Simulation summary

At the hybrid DFT (HSE06) level, tetragonal V3Rh2Pt (space group No. 123) shows a bulk modulus of 270 GPa. At the PET-MAD-S 1.6 (machine-learned potential) level, cubic Nb (space group No. 229) shows a volume of 18.2 Å³ per atom. Experiment gives Nb (Im-3m) a volume of 18.56 Å³/atom (diffraction). At the PBEsol+DMFT level, tetragonal MgV2O4 (space group No. 141) (2.5 GPa) shows a largest lasting moment of a d shell in the paramagnet of 1.909 μB and a largest instantaneous moment of a d shell of 2.137 μB. At the MACE-MPA-0 (machine-learned potential) level, YMn2C2 (space group I4/mmm) shows a shear modulus (Hill average) of 60.73 GPa, a Young's modulus (Hill average) of 161.5 GPa, an elastic constant C11 of 204.3 GPa, an elastic constant C12 of 100.2 GPa, an elastic constant C13 of 138.0 GPa and an elastic constant C33 of 324.6 GPa. According to MACE-MPA-0 (machine-learned potential), tetragonal Fe2PtAgNi4 (space group No. 123) has an elastic constant C44 of 117.7 GPa, a Poisson's ratio (Hill average) of 0.306, a longitudinal speed of sound in a polycrystal of 5.283 km/s, a transverse speed of sound in a polycrystal of 2.793 km/s and an elastic Debye temperature of 398.2 K. According to r2SCAN+D3(BJ), trigonal NbWMoS6 (space group No. 156) (+3% [11-20] uniaxial strain, lateral dimensions fixed) has a mean distance to the nearest neighbour of 2.423 Å, a shortest distance from S to its first shell of neighbours of 2.410 Å and a longest distance from S to its first shell of neighbours of 2.463 Å. According to mBJ, monoclinic AlBiO3 (space group No. 12) (with the lattice vectors of ScBiO3) has an electron effective mass of 0.81 electron masses. At the DFT-PBEsol level, tetragonal Hf2MnAu9 (space group No. 123) shows a volume of 17.5 Å³ per atom. According to r2SCAN+D3(BJ), monoclinic C10H8I2N2Pt (space group No. 15) (6 GPa) has a lowest optical phonon at the zone centre (negative if imaginary) of 23.25 cm⁻¹. According to BLYP, AlSiSb (space group P-3m1) has a formation energy of -0.08 eV per atom. At the DFT-PBEsol level, La3AuN3 (space group P4/mmm) shows a density of states within about 0.2 eV of the Fermi level of 0.265 states/eV per atom, a shear modulus (Hill average) of 66.99 GPa, a Young's modulus (Hill average) of 171.4 GPa, an elastic constant C11 of 201.0 GPa, an elastic constant C12 of 91.47 GPa and an elastic constant C13 of 71.78 GPa. According to PET-OMat-S+D3(BJ) (machine-learned potential), In4P3As (space group R3m) has a formation energy of -0.18 eV per atom.